formula & space group & system & measured & functional & remark & result \\
\hline
Zn4SSe3 & P-43m & at 4 GPa & - & DFT (LDA) & - & calculated smallest direct gap 1.647 eV \\
HfFe4Pd & F-43m & - & - & DFT (r2SCAN) & - & lowest q = 0 optical phonon frequency ν_opt (minus sign if imaginary) 120.5 cm-1 \\
antiperovskite tetracobalt nitride & - & - & - & DFT (r2SCAN) & without LO-TO splitting & highest optical phonon frequency at Γ 660 cm-1 \\
CuInSi2O6 & R32 & - & - & optB86b-vdW & - & calculated VBM–CBM gap 0.00 eV \\
L21 TiCo2Sn & - & - & volume 13.96 Å³/atom (diffraction) & MACE-MPA-0 (machine-learned potential) & - & mean atomic volume 13.9 A^3/atom \\
epsilon-FeSi-type nickel monosilicide & - & -2.4% uniaxial strain along [001] & - & hybrid DFT (HSE06) & - & lowest q = 0 optical phonon frequency ν_opt (minus sign if imaginary) 73.64 cm-1 \\
Na2GeN2 & I4/mmm & - & - & DFT (r2SCAN) & without LO-TO splitting & highest optical phonon frequency at Γ 979 cm-1 \\
BaSr2NiS3O & C2/c & - & - & PBEsol+DMFT & - & maximum PM-phase persistent d-shell moment 1.919 μB; highest instantaneous on-site magnetic moment of the d electrons 1.963 μB \\
Mg3ZnO4 & C2/m & at 4.5 GPa & - & DFT (r2SCAN) & - & longest Mg bond length in the first coordination shell 2.090 Å; change in cell volume -2.398 % \\
ordered In0.6Ga0.4As0.8Sb0.2 & R3m & +1% biaxial strain in the (0001) plane & - & r2SCAN+D3(BJ)-ATM & - & E(ε) − E(0) 2.055 meV/atom; average of the two in-plane principal stresses (tension taken as positive) 1.193 GPa \\
Co2NiAl3 & C2/m & -4.5% biaxial strain in the (001) plane, other dimensions held & - & DFT (r2SCAN) & without LO-TO splitting & highest optical phonon frequency at Γ 497 cm-1 \\
Zn2ScPd2 & C2/m & - & - & DFT (r2SCAN) & - & lowest q = 0 optical phonon frequency ν_opt (minus sign if imaginary) 85.60 cm-1 \\